DFT results

| Formula | Symmetry | Case | Theory | Remark | Result | experimental value |
|---|---|---|---|---|---|---|
| Hg<sub>3</sub>Te<sub>2</sub>Cl<sub>2</sub> | I2<sub>1</sub>3 | - | r2SCAN meta-GGA | - | mean electronic relative permittivity 6.356; long-wavelength refractive index (mean over directions) 2.521; birefringence (extraordinary less ordinary index) 0.000 | refractive index = 2.68 (at 700 nm, measured dispersion) |
| LaCuO<sub>2</sub> | P6<sub>3</sub>/mmc | - | HSE06+BSE | doubtful | binding energy of the lowest direct exciton 0.745 eV; energy of the lowest bright exciton 3.367 eV; refractive index at 589 nm with excitons 2.289 | - |
| YGaCO | R-3m | constrained to the ScGaCO lattice | HSE06 hybrid DFT | - | calculated smallest direct gap 2.445 eV | - |
| Al<sub>5</sub>N<sub>4</sub>Sb | I-4m2 | - | SCAN | - | volume 13 Å³ per atom | - |
| HfIr<sub>2</sub>Si<sub>2</sub> | I4/mmm | constrained to the HfNi<sub>2</sub>Si<sub>2</sub> lattice | PBEsol+SOC | - | density of states within about 0.2 eV of the Fermi level 0.293 states/eV per atom | - |
| Cd<sub>2</sub>Hg<sub>2</sub>ZnSe<sub>5</sub> | R3m | biaxially strained by -1.2% in the (10-10) plane | HSE06 hybrid DFT | - | calculated band gap 0.6 eV | - |
| Fe3Ni2 | C2/m | - | PET-OMat-S (machine-learned potential) | - | formation energy 0.0 eV per atom | - |
| Ba<sub>2</sub>OsBiO<sub>6</sub> | R-3 | uniaxially strained by +1.5% along [1-100] | SOGGA | not the ground state | largest spin moment on one atom 1.974 μB; energy relative to the unstrained cell 0.428 meV/atom; uniaxial stress, positive in tension 1.320 GPa | - |